crystal  symmetry  case  theory  remark  volume per atom [A^3/atom]  experimental value
MnMgTeO6  #149  pressurized to 6 GPa  PET-OMat-S (machine-learned potential)  not the ground state  10.7  -
MgRuAl intermetallic  #38  -  HSE  -  14.7  -
TaW7 intermetallic  #71  -  GFN1-xTB (tight binding)  -  16.7  -
Sr6AlGaO2  I4/mmm  -  r²SCAN  -  27.2  -
GaZr4SiC2  #187  -  GGA-PBEsol  -  16.2  -
silicon diselenide  #164  -  r2SCAN+D3(BJ)  -  21.5  SiSe2 (Ibam): volume 28.28 Å³/atom (diffraction)
CoSnO3  R-3  -2% uniaxial strain along [0001]  BEEF-vdW  -  11.8  -
orthorhombic mercury oxide  -  -  r2SCAN+D4  -  16.3  volume 16.07 Å³/atom (diffraction)
ordered HgGeP0.5As1.5  #5  (001) in-plane biaxial strain of -0.5%  SG4  -  24.1  -
cerium palladium silicide CePdSi  #194  -  r²SCAN  -  20.5  -
V7Cu intermetallic  #139  -  GGA-PBEsol  -  12.8  -
BaCuSn2 intermetallic  #63  -  vdW-DF-cx  -  27.0  -
ReSTe  #216  uniaxially strained by -3% along [110]  GGA-PBEsol  -  20.7  unstrained ReSTe (F-43m): volume 21.19 Å³/atom (diffraction)
hafnium nickel silicide Hf2NiSi2  #12  (001) in-plane biaxial strain of +1.2%  HSE  -  15.7  -
Sn2ReS3Se3  Cm  -  rVV10  -  23.1  -
Ga5In2P5Sb2  #160  pressurized to 1.5 GPa  GGA-PBEsol  -  23.4  -